When the (001) surface of tetragonal gamma-lithium aluminate (slab thickness = 9.4 Å) is calculated with PBEsol+D3(BJ), the conduction band minimum below the vacuum level is 2.50 eV.
When rock-salt lead selenide (Fm-3m) is calculated with GLLB-SC, the calculated largest Eg near the Fermi energy is 1.100 eV and the calculated HOMO-LUMO energy gap ΔEHL is 1.100 eV. As measured, it has a band gap of 0.27 eV (approximate).
When the (11-20) surface of ordered In0.5Al0.5N (P3m1) (slab thickness = 9.9 Å) is calculated with PBEsol, the E_vac − E_VBM is 5.35 eV.
When the (100) surface of orthorhombic palladium monogermanide (slab thickness = 8.6 Å) is calculated with PBEsol, the surface formation energy is 1.57 J/m^2.
When PtCoO2 (R-3m) is calculated with PBEsol, the a-axis lattice constant is 2.807 angstrom, the c lattice constant is 17.73 angstrom, the density ρ is 11.77 g cm⁻³, the average nearest-neighbor distance ⟨dNN⟩ is 1.912 angstrom and the minimum nearest-neighbour distance is 1.887 angstrom. When PtCoO2 (R-3m) is measured, a = 2.82, c = 17.8 Å (delafossite).
When a two-dimensional (2D) nanosheet of 2H-molybdenum ditelluride (P63/mmc) (3-layer) is calculated with LDA (remark: doubtful), the hole effective mass (harmonic mean over directions) is 1.932 mₑ.
We ran r2SCAN+D3(BJ) on a two-dimensional (2D) nanosheet of La2GeBr2 (R-3m) (3-layer) and found that its average nearest-neighbor distance ⟨dNN⟩ is 3.075 angstrom, its vertical height h between the lowest and highest atoms is 26.83 angstrom and its average spacing between neighboring layers is 9.939 angstrom.
When ordered W0.5Mo0.5Se2 (Pmma) is calculated with HSE06@PBE, the calculated band gap Eg is 1.31 eV. In experiments on W0.5Mo0.5Se2 (monolayer, P63/mmc), the optical gap is 1.57 eV (monolayer, 300 K, photoluminescence).
When the (11-20) surface of wurtzite Si0.5Ge0.5 (H-terminated 11.9 Å slab) is calculated with PBE, the conduction band minimum below the vacuum level is 3.36 eV.
When Mg4Ge2SnSiN8 (P1) is calculated with PBE, the E_mix (ref. Mg2GeSiN4 and Mg2GeSnN4, both Pc) is -0.143 meV per atom.
We ran PBE on a neutral Ge monovacancy (next to 1 Ge and 3 Sn) in ordered Sn0.3Ge0.3Si0.4 (Cm) (calculated in a cell of 30 atoms) and found that its average outward displacement of the defect's nearest neighbors is -0.422 angstrom and its greatest distance moved by any host atom is 0.536 angstrom.
We ran PBEsol on the (11-20) surface of ordered Hf0.5Zr0.5 (P-6m2) (slab thickness = 7.9 Å) and found that its WF is 3.19 eV.
When Cs2HF (R-3m) is calculated with SevenNet-0+D3(BJ) (machine-learned potential), the volume is 30.5 Å^3/atom.
When EuS (europium sulfide) (Fm-3m) is calculated with r²SCAN (remark: doubtful: it includes the strain energy of another functional's geometry), the ΔEf is -2.46 eV/atom. In the lab, it shows a formation enthalpy of -443.5 kJ/mol (rock-salt, 298 K).
When a neutral S vacancy (site 1 of 2) in Pt3S2Se4 (P3m1) (36-atom cell, from the pure elements) is calculated with LDA (remark: doubtful: it includes the strain energy of another functional's geometry), the E_form is 2.09 eV.
When Mg2SiGeO6 (P1) is calculated with HSE06@PBE, the calculated band gap Eg is 2.43 eV.
We ran PET-MAD-S 1.6 (machine-learned potential) on Ta2NbTe6 (C2/m) and found that its bulk modulus B is 25 GPa.
When a neutral interstitial O atom in HfC (hafnium carbide) (I4/mmm) (32-atom supercell at -0.8% equibiaxial strain parallel to (001), C-rich growth conditions) is calculated with MACE-MPA-0 (machine-learned potential), the E_form is 0.52 eV.
When the (001) surface of SrPtSi (P213) (slab thickness = 6.5 Å) is calculated with PET-MAD-S 1.6 (machine-learned potential), the surface formation energy is 1.16 J/m^2.
When the (101) surface of RbFe2Bi2 (I4/mmm) (slab thickness = 10.5 Å) is calculated with PBE, the net spin moment is 0.99 μ_B/atom.
When ordered Zr0.5Ti0.5Cl4 (P2) is calculated with PBE+D3(BJ), the bulk modulus B is 13 GPa.
When a two-dimensional (2D) nanosheet of HfSSe (R3m) (4-layer) is calculated with PBE+D3(BJ), the cleavage energy is 0.44 J/m^2.
We ran CHGNet 0.3.0 (machine-learned potential) on the (100) surface of ordered Sn0.5Ge0.5O2 (I-4m2) (slab thickness = 7.8 Å) and found that its surface formation energy is 0.53 J/m^2.
We ran LDA on neutral interstitial P in Ga2AlNP2 (Imm2) (30-site supercell, all Δμ = 0 relative to the elemental phases) (remark: doubtful: it includes the strain energy of another functional's geometry) and found that its E_form is 0.32 eV.